Computed values

Calculations on AgICl₆ (#225) with DFT (PBEsol) (remark: without LO-TO splitting) yield a highest optical phonon frequency at Γ of 256 cm-1.
With MS-B86bl, we obtain for Ca2GeAl (Cmcm) a density of states N(E) averaged over approximately EF ± 0.2 eV of 0.496 states/eV per atom.
Calculations on InGa₃Se₄Te₂ (#8) with GW (G₀W₀@HSE06) yield a calculated direct band gap of 1.965 eV.
Calculations on InAl4Sb5 (Imm2) (+1.5% biaxial strain in the (001) plane) with DFT (PBEsol) (remark: doubtful) yield a static dielectric constant ε0 of 14.6.
Calculations on SrAlGaGe2O8 (P3) with DFT (PBEsol) yield a conduction-band effective mass of 0.42 m_0.
With BEEF-vdW, we obtain for Rh2ZnAl (P4/mmm) a volume per atom of 13.8 A^3/atom.
Calculations on cesium magnesium beryllium chloride (CsMgBeCl₅) (#1) with MS2 yield a calculated direct band gap of 5.988 eV.
With r2SCAN meta-GGA, we obtain for yttrium carbide (Y₄C₃) (#220) a directionally averaged hole effective mass (harmonic mean) of 0.223 m_0.
With HSE06 hybrid DFT, we obtain for magnesium lanthanum tin oxide (MgLa₂SnO₆) (#148) (+1.6% uniaxial strain along [0001]) (remark: without LO-TO splitting) a highest optical phonon frequency at Γ of 683 cm-1. In the lab, unstrained MgLa2SnO6 (P21/c) shows a highest zone-centre phonon of 668.6 cm⁻¹ (powder, Raman).
With r2SCAN50, we obtain for aluminum telluride (AlTe) (#166) (started as C2/m) a calculated direct band gap of 4.400 eV.
Calculations on WNb₂CN₂ (#38) with LAK (remark: doubtful: it includes the strain energy of another functional's geometry) yield a ΔEf of -0.80 eV per atom.
With mTASK, we obtain for CsGeTlCl₆ (#149) a conduction-band effective mass of 3.59 m_0.
Calculations on Cd₅S₄Se (#82) with DFT (PBEsol) (remark: doubtful) yield a static dielectric constant ε0 of 10.2.
With HSE06 hybrid DFT, we obtain for HgIn₄Sb₄S (#160) a calculated direct band gap of 0.179 eV.
Calculations on MgZnY₄Sc₂N₂ (#139) with optB86b-vdW yield a volume per atom of 20.5 A^3/atom.
Calculations on hafnium zirconium tantalum silicide (HfZrTa₂Si₂) (#42) with HSE06 hybrid DFT yield a density of states N(E) averaged over approximately EF ± 0.2 eV of 0.442 states/eV per atom.
With r2SCAN meta-GGA, we obtain for K2HOCl (P21/m) an average distance from K to its 4 nearest neighbors of 2.767 Å.
With r2SCAN meta-GGA, we obtain for the V-Pd-Au compound VPd₃Au₂ (#65) (on the lattice of TiPd3Au2) a nearest-neighbor distance averaged over all atoms of 2.752 Å and a V-site bond length averaged over the 12 nearest neighbours of 2.783 Å.
Calculations on the Mo-Ag compound MoAg₈ (#139) with optB88-vdW yield a calculated Eg of 0.00 eV.
Calculations on InGa₂P₂Sb (#44) (-2.25% uniaxial strain along [010]) with HSE06 hybrid DFT yield a calculated direct band gap of 0.914 eV, an energy difference ΔE with respect to the unstrained lattice of 4.356 meV per atom and a σ_uniaxial (tensile > 0) of -2.533 GPa.
Calculations on CdIn₄As₄Se (#160) with r2SCAN meta-GGA yield a lowest optical-branch frequency at the BZ center (negative for an imaginary mode) of 29.92 cm-1, a mean κ_lat (T = 300 K) of 10.47 W/mK, a κph(300 K) perpendicular to the c axis of 11.31 W/mK and a mean phonon thermal conductivity κph at room temperature, excluding phonon-isotope scattering of 10.54 W/mK.
Calculations on CoPdP (P4/nmm) with HSE06 hybrid DFT yield a volume per atom of 12.2 A^3/atom.
Calculations on the Lu-Mo compound LuMo₅ (#123) (on the lattice of LaMo5) with LDA+U+SOC yield a density of states N(E) averaged over approximately EF ± 0.2 eV of 0.851 states/eV per atom.
With PET-MAD-S 1.6 (machine-learned potential), we obtain for RuAuZn2 (Fm-3m) a GH of 62.75 GPa, a Hill Young's modulus EH of 168.1 GPa, a stiffness matrix element C11 of 226.1 GPa, a stiffness matrix element C12 of 149.0 GPa, a stiffness matrix element C44 of 86.98 GPa and a Voigt-Reuss-Hill Poisson ratio ν_VRH of 0.340.
Calculations on strontium calcium oxide (SrCa₃O₄) (#221) with DFT (PBEsol) yield a volume per atom of 14.5 A^3/atom.
With PET-OMAD-S (machine-learned potential), we obtain for Cs2CaCd2Se4 (C2/m) (-1% biaxial strain in the (010) plane) a volume per atom of 30.4 A^3/atom.
Calculations on In₂AlN₂Sb (#156) with DFT (PBEsol) yield a lowest optical-branch frequency at the BZ center (negative for an imaginary mode) of 12.81 cm-1.
Calculations on the Co-Pt-Pd compound CoPt₂Pd (#123) with HSE06 hybrid DFT yield a lowest optical-branch frequency at the BZ center (negative for an imaginary mode) of 69.84 cm-1.
Calculations on GeS2 (P21/c) with HSE06+D3(BJ) yield an ω_max(Γ) of the simulation cell of 449.7 cm-1.
With PET-OMAD-S (machine-learned potential), we obtain for hafnium zirconium carbide (Hf₃ZrC₄) (#47) (remark: without LO-TO splitting) a highest optical phonon frequency at Γ of 647 cm-1.
With optB88-vdW, we obtain for blue gold (AuIn₂) (-0.75% uniaxial strain along [110]) (remark: without LO-TO splitting) a highest optical phonon frequency at Γ of 118 cm-1.
Calculations on the Mg-Nb-Cu compound Mg₂NbCu₃ (#123) with r2SCAN+SOC yield a density of states N(E) averaged over approximately EF ± 0.2 eV of 0.418 states/eV per atom.